First-principles data

1. α-cristobalite GeO2 (P41212): PET-OMAD-S+D3(BJ) (machine-learned potential) volume 14 Å³ per atom [measured: GeO2 (P42/mnm): volume 9.22 Å³/atom (diffraction)]
2. ScGaO3 (R32, No. 155): MACE-MPA-0 (machine-learned potential) volume 11 Å³ per atom
3. ScIn4AlN6 (Pm, No. 6): r2SCAN meta-GGA volume 12 Å³ per atom
4. tribarium silicate (Ba3SiO5) (I4/mcm, No. 140): MACE-MPA-0+D3(BJ) (machine-learned potential) volume 17 Å³ per atom [measured: volume 16.62 Å³/atom (diffraction)]